| formula | space group | case | functional | remark | result | observed |
|---|---|---|---|---|---|---|
| orthorhombic BaLaAgS3 | Cmcm | ε_[001] = -3%, uniaxial | DFT (r2SCAN) | - | average volume per atom 26.0 Å³/atom | - |
| tetragonal VNi6In | P4/mmm | - | DFT (PBEsol) | - | elastic tensor component C33 291.8 GPa; elastic tensor component C44 122.2 GPa; Voigt-Reuss-Hill Poisson ratio ν_VRH 0.292; vL (polycrystal) 6.046 km/s; aggregate shear-wave velocity VS 3.277 km/s; Debye temperature ΘD from the average sound velocity 481.3 K | - |
| tetragonal Au3InSb2 | I4/mmm | - | vdW-DF3-opt2 | - | N(E) within ~0.2 eV of EF 0.420 states/eV per atom | - |
| orthorhombic YRhIn2 | Cmcm | biaxially strained by +1.6% in the (100) plane | r²SCAN+SOC | - | N(E) within ~0.2 eV of EF 0.556 states/eV per atom; E(ε) − E(0) 2.945 meV per atom; ⟨σ∥⟩ (tension positive) 1.166 GPa | - |
| rhombohedral ScInN2 | R3m | ε_[0001] = +0.75%, uniaxial | DFT (r2SCAN) | - | E(ε) − E(0) 0.461 meV per atom; σ_uniaxial (tensile > 0) 1.459 GPa | - |
| monoclinic Sc2In2AlN5 | C2/m | - | DFT (PBEsol) | - | lowest optical-branch frequency at the BZ center (negative for an imaginary mode) 112.0 cm-1; average high-frequency dielectric constant 8.726; directionally averaged lattice thermal conductivity κL at room temperature 6.441 W m⁻¹ K⁻¹; mean phonon thermal conductivity κph at room temperature, excluding phonon-isotope scattering 6.443 W m⁻¹ K⁻¹; n_avg (long-wavelength limit, mean over directions) 2.954 | - |
| Hf5Zr3S4 | Cm | - | PET-OMat-S (machine-learned potential) | - | aggregate shear-wave velocity VS 2.652 km/s; Debye temperature ΘD from the average sound velocity 325.9 K | - |
| orthorhombic ZrTi2N | Cmmm | - | DFT (PBEsol) | without LO-TO splitting | maximum zone-center phonon frequency (no LO-TO splitting) 651 cm-1 | - |
| beta-AuSe | C2/m | ε_[001] = +1.5%, uniaxial | HISS+SOC | doubtful | calculated Eg^dir 1.814 eV | - |
| orthorhombic SnSiO4 | Pnc2 | - | SevenNet-0+D3(BJ) (machine-learned potential) | without LO-TO splitting | maximum zone-center phonon frequency (no LO-TO splitting) 881 cm-1 | - |
| orthorhombic Sn3GeC4 | Amm2 | - | DFT (r2SCAN) | - | ρ_calc 6.294 g/cm^3; avg. NN distance rNN 2.081 Å; a 3.478 Å; b-axis length 8.611 Å; cell parameter along the c axis 8.400 Å; mean Ge–neighbor distance (4 nearest neighbors) 2.037 Å | - |
| tetragonal CsK3H4 | I4/mmm | - | hybrid DFT (HSE06) | - | calculated Eg^dir 3.515 eV | - |
| SiC | P-6m2 | -1% uniaxial strain along [11-20] | ωB97X | - | calculated electronic band gap 7.21 eV | unstrained SiC (4H polytype, P63mc): band gap = 3.26 eV |
| Zr3Zn2Sn | P4/mmm | - | rev-vdW-DF2 | - | calculated electronic band gap 0.00 eV | - |
| tetragonal Mg2IrPtCu4 | I4/mmm | - | DFT (r2SCAN) | - | N(E) within ~0.2 eV of EF 0.299 states/eV per atom | - |
| Cd2Sn2P3Sb | C2 | +4.5% biaxial strain in the (010) plane | HISS | - | calculated electronic band gap 0.77 eV | - |